First-principles data

1. rhombohedral SnGeSeS in R3m, rhombohedral: r2SCAN+rVV10 volume per atom 24.9 Å³/atom
2. tetragonal strontium gallium tantalate (Sr2GaTaO6) in I4/m, tetragonal: DFT (r2SCAN) D_calc 7.07 g/cm³, energy above the convex hull of competing phases -35 meV per atom, cohesive energy of the solid 6.19 eV/atom
3. hexagonal dimolybdenum nitride (Mo2N) in P63/mmc, hexagonal: DFT (r2SCAN) D_calc 9.48 g/cm³, energy above the convex hull of competing phases 19 meV per atom, cohesive energy of the solid 5.69 eV/atom, total density of states (TDOS) at E_F 0.80 per eV per atom [experiment: Mo2N (phase not stated): density = 9.46 g/cm³]
4. tetragonal zinc tin diarsenide (ZnSnAs2) in P-42c, tetragonal, (112) facet: r2SCAN+rVV10 (remark: may be polar) specific surface energy 0.94 J m-2
5. rhombohedral Y4NiRh2Pd in R-3m, rhombohedral, (02-21) facet, no spin: DFT-PBEsol specific surface energy 1.39 J m-2
6. rhombohedral TaSi2P4 in R3m, rhombohedral: r2SCAN+D4 (remark: the magnetic order is undecided) net magnetic moment μ 0.05 μB/atom
7. fluorite-type zirconium(II) hydride: DFT (r2SCAN) volume per atom 9.2 Å³/atom [experiment: ZrH2 (I4/mmm): volume = 9.25 Å³/atom (diffraction)]
8. monoclinic ThVO4Br in C2/m, monoclinic: r2SCAN+rVV10 volume per atom 17.7 Å³/atom